First-principles data

* lead palladium oxide (space group Imma), -0.75% uniaxial strain along [001]: PBE a-axis lattice constant 5.530 Å, unit-cell edge length b 9.628 Å, c-axis length 4.740 Å, crystallographic density Dx 9.097 g/cm³, average nearest-neighbor distance 2.140 Å, distance from oxygen to the closest atom in its first coordination shell 2.060 Å [experimental value: PbPdO2 (Imma): a = 5.46 Å (powder XRD, on the paper's own axes)]